Calculated properties

chalcopyrite ZnSnP2 (I-42d) (at 300 K) was studied in r2SCAN, where its lattice thermal conductivity equals 38 W/(m K), its isotopically pure lattice thermal conductivity equals 44 W/(m K), its lattice thermal conductivity in 100 nm grains equals 11 W/(m K), its lattice thermal diffusivity equals 23 mm²/s, its isochoric heat capacity equals 1.64 MJ/(m³ K) and its heat capacity weighted anharmonic linewidth percent of frequency equals 0.36. Experimentally, it has a thermal conductivity of 4.2 W/(m K) (polycrystal, 300 K, flash thermal diffusivity).
maricite NaFePO₄ (at 300 kelvin) was studied in r²SCAN+U, where its lattice thermal conductivity equals 1.8 W/(m K), its isotopically pure lattice thermal conductivity equals 1.8 W/(m K), its lattice thermal conductivity in 100 nm grains equals 1.6 W/(m K), its lattice thermal diffusivity equals 0.68 mm²/s, its isochoric heat capacity equals 2.64 MJ/(m³ K) and its heat capacity weighted anharmonic linewidth percent of frequency equals 4.8.
tetragonal Na₅Ho₄Si₄O₁₆F (I-4, tetragonal) (at 300 kelvin) was studied in r2SCAN, where its lattice thermal conductivity (a) equals 1.6 W/(m K), its lattice thermal conductivity (b) equals 1.6 W/(m K) and its lattice thermal conductivity (c) equals 2.2 W/(m K).
tetragonal ordered AlAs₀.₅P₀.₅ (I-42d, tetragonal) (at 600 kelvin) was studied in r2SCAN, where its lattice thermal conductivity (a) equals 20 W/(m K), its lattice thermal conductivity (b) equals 20 W/(m K) and its lattice thermal conductivity (c) equals 19 W/(m K).
Within r²SCAN+U, tetragonal Ba₂NiO₄ (I4/mmm, tetragonal) (at 300 kelvin) (remark: metallic, and in good metals electrons carry most of the heat; the lattice part leaves out scattering by electrons, so may be too high) is found to have a lattice thermal conductivity of 4.5 W/(m K), an isotopically pure lattice thermal conductivity of 4.5 W/(m K), a lattice thermal conductivity in 100 nm grains of 3.3 W/(m K), a lattice thermal diffusivity of 1.8 mm²/s, an isochoric heat capacity of 2.46 MJ/(m³ K) and a heat capacity weighted anharmonic linewidth percent of frequency of 2.8.
Within r²SCAN+U, monoclinic NaVSi₂O₆ (C2/c, monoclinic) (at 600 kelvin) is found to have a lattice thermal conductivity of 4.4 W/(m K), an isotopically pure lattice thermal conductivity of 4.4 W/(m K), a lattice thermal conductivity in 100 nm grains of 3.7 W/(m K), a lattice thermal diffusivity of 1.3 mm²/s, an isochoric heat capacity of 3.39 MJ/(m³ K) and a heat capacity weighted anharmonic linewidth percent of frequency of 3.1.
Within r²SCAN+U, rhombohedral Sr₃YFeO₆ (R-3c, rhombohedral) (at 600 kelvin) is found to have a lattice thermal conductivity (a) of 2.3 W/(m K), a lattice thermal conductivity (b) of 2.3 W/(m K) and a lattice thermal conductivity (c) of 4.1 W/(m K).
orthorhombic CuAsTe₃ (Cmc2₁, orthorhombic) (at 300 kelvin) was studied in r²SCAN+rVV10, where its lattice thermal conductivity equals 0.85 W/(m K), its isotopically pure lattice thermal conductivity equals 0.85 W/(m K), its lattice thermal conductivity in 100 nm grains equals 0.74 W/(m K), its lattice thermal diffusivity equals 0.58 mm²/s, its isochoric heat capacity equals 1.45 MJ/(m³ K) and its heat capacity weighted anharmonic linewidth percent of frequency equals 5.1.